Crystal, Space group, System, Method, Remark, Result, measured
CrFeCo2, I-4m2, "(100) surface, 6.9 Å film", r²SCAN, doubtful, "near-Fermi-level density of states (DOS, window half-width ≈ 0.2 eV) 0.917 states/eV per atom; spin polarization around the Fermi energy -36.88 %; largest atomic spin magnetic moment 3.102 μ_B", -
orthorhombic trimanganese silicide, No. 59, -, r²SCAN, -, "near-Fermi-level density of states (DOS, window half-width ≈ 0.2 eV) 0.586 states/eV per atom; spin polarization around the Fermi energy -11.49 %; largest atomic spin magnetic moment 2.496 μ_B", "Mn3Si (Fm-3m): ordered moment 0.19 μB (single crystal, for Mn, single-crystal neutron diffraction)"
YScAsTe, R3m, "(11-20) surface, 4.0 Å film", LDA, -, "near-Fermi-level density of states (DOS, window half-width ≈ 0.2 eV) 0.797 states/eV per atom", -
Mg3RhCu2, P4/mmm, -, HISS, -, "near-Fermi-level density of states (DOS, window half-width ≈ 0.2 eV) 0.257 states/eV per atom", -
hexagonal Ca6NiSb2, No. 189, "(10-10) slab, slab thickness = 7.1 Å", r²SCAN, -, "near-Fermi-level density of states (DOS, window half-width ≈ 0.2 eV) 0.550 states/eV per atom", -
orthorhombic ordered Hf0.2Zr0.4Ti0.4N, No. 71, "(0 0 1) slab, slab thickness = 15.6 Å", HSE06, doubtful, "near-Fermi-level density of states (DOS, window half-width ≈ 0.2 eV) 0.388 states/eV per atom", -
tetragonal Ir8Cu, No. 139, "(1 1 0) slab, slab thickness = 11.4 Å", r²SCAN+SOC, -, "near-Fermi-level density of states (DOS, window half-width ≈ 0.2 eV) 1.194 states/eV per atom", -
La2Rh2Zn, -, "(001) thin film, thickness t ≈ 12 Å (ordered-cell indices), Co substitution at the outermost Rh sites", HSE06, -, "near-Fermi-level density of states (DOS, window half-width ≈ 0.2 eV) 0.498 states/eV per atom", -
rhombohedral Rh3Cu, No. 166, "(11-20) slab, slab thickness = 8.0 Å", PBEsol, -, "near-Fermi-level density of states (DOS, window half-width ≈ 0.2 eV) 1.408 states/eV per atom", -
VB3, R-3m, -, HSEsol, -, "near-Fermi-level density of states (DOS, window half-width ≈ 0.2 eV) 0.108 states/eV per atom", -
orthorhombic Ir5RhAl6, No. 65, "(0 1 0) slab, slab thickness = 19.0 Å", r²SCAN, -, "near-Fermi-level density of states (DOS, window half-width ≈ 0.2 eV) 0.240 states/eV per atom", -
orthorhombic Ag2ZnF5, No. 63, "(0 0 1) slab, slab thickness = 10.6 Å", HSE06, -, "near-Fermi-level density of states (DOS, window half-width ≈ 0.2 eV) 0.476 states/eV per atom", -
tetragonal IrNi, No. 141, "(0 0 1) slab, slab thickness = 7.5 Å", r²SCAN, -, "near-Fermi-level density of states (DOS, window half-width ≈ 0.2 eV) 1.606 states/eV per atom", -
tetragonal BaCo2N2, No. 140, "(1 0 1) slab, slab thickness = 7.5 Å", WC, -, "near-Fermi-level density of states (DOS, window half-width ≈ 0.2 eV) 0.504 states/eV per atom", -
tetragonal NbW, No. 129, "(1 1 0) slab, slab thickness = 11.2 Å", HSE06, -, "near-Fermi-level density of states (DOS, window half-width ≈ 0.2 eV) 0.895 states/eV per atom", -
hexagonal Y3Rh2PdIn3, No. 189, "(10-10) slab, slab thickness = 12.9 Å", r²SCAN, -, "near-Fermi-level density of states (DOS, window half-width ≈ 0.2 eV) 0.704 states/eV per atom", -
orthorhombic YAl, No. 63, "(0 0 1) slab, slab thickness = 6.6 Å", HSE12+SOC, -, "near-Fermi-level density of states (DOS, window half-width ≈ 0.2 eV) 0.462 states/eV per atom", -
Rh6CoPt2, -, "(100) thin film, slab thickness of about 11 Å, surface indexed in the ordered cell", HSE06, -, "near-Fermi-level density of states (DOS, window half-width ≈ 0.2 eV) 0.591 states/eV per atom; spin polarization around the Fermi energy -15.16 %; largest atomic spin magnetic moment 2.509 μ_B", -
La8PdSn2, -, "(001) thin film, thickness t ≈ 13 Å (ordered-cell indices), Lu substitution at the outermost La sites", vdW-DF-cx, -, "near-Fermi-level density of states (DOS, window half-width ≈ 0.2 eV) 1.020 states/eV per atom", -
tetragonal ZrInTe, No. 139, -, HSE12s, -, "near-Fermi-level density of states (DOS, window half-width ≈ 0.2 eV) 0.401 states/eV per atom", -
tetragonal Sc8InS4, No. 87, "(1 0 1) slab, slab thickness = 6.9 Å", MVS, -, "near-Fermi-level density of states (DOS, window half-width ≈ 0.2 eV) 0.736 states/eV per atom", -
orthorhombic BaSr2FeO5, No. 71, "(0 1 0) slab, slab thickness = 8.8 Å", PBEsol, -, "near-Fermi-level density of states (DOS, window half-width ≈ 0.2 eV) 0.190 states/eV per atom; spin polarization around the Fermi energy -65.52 %; largest atomic spin magnetic moment 3.154 μ_B", -
trigonal Sc2ZrN3, No. 164, -, HSE06, -, "near-Fermi-level density of states (DOS, window half-width ≈ 0.2 eV) 0.139 states/eV per atom", -
tetragonal Nb4VGe3, No. 140, "(1 0 0) slab, slab thickness = 10.0 Å", HSE12s, -, "near-Fermi-level density of states (DOS, window half-width ≈ 0.2 eV) 0.618 states/eV per atom", -
orthorhombic V3W2Mo3, No. 71, "(1 0 0) slab, slab thickness = 6.1 Å", vdW-DF3-opt2, -, "near-Fermi-level density of states (DOS, window half-width ≈ 0.2 eV) 1.069 states/eV per atom", -
tetragonal BaIr2BAs, No. 107, "(1 0 0) slab, slab thickness = 11.9 Å", PBEsol, -, "near-Fermi-level density of states (DOS, window half-width ≈ 0.2 eV) 0.385 states/eV per atom", -
tetragonal Ir4Rh3, No. 139, -, r²SCAN, -, "near-Fermi-level density of states (DOS, window half-width ≈ 0.2 eV) 0.965 states/eV per atom", -
orthorhombic PdAu3In, No. 63, "(1 1 0) slab, slab thickness = 8.0 Å", r²SCAN, -, "near-Fermi-level density of states (DOS, window half-width ≈ 0.2 eV) 0.352 states/eV per atom", -
rhombohedral BaNi3, No. 166, -, BEEF-vdW, -, "near-Fermi-level density of states (DOS, window half-width ≈ 0.2 eV) 0.952 states/eV per atom; average vF 2.747 10⁵ m/s", -
HfZrGa2, I41md, "(110) surface, 6.8 Å film", TM, -, "near-Fermi-level density of states (DOS, window half-width ≈ 0.2 eV) 0.848 states/eV per atom", -
NbMo2Se4Te2, Cm, "sheet, 1 layer", r²SCAN+D3(BJ), -, "near-Fermi-level density of states (DOS, window half-width ≈ 0.2 eV) 0.457 states/eV per atom", -
triclinic Ti2Ta4Nb, No. 2, -, vdW-DF3-opt2, -, "near-Fermi-level density of states (DOS, window half-width ≈ 0.2 eV) 1.447 states/eV per atom", -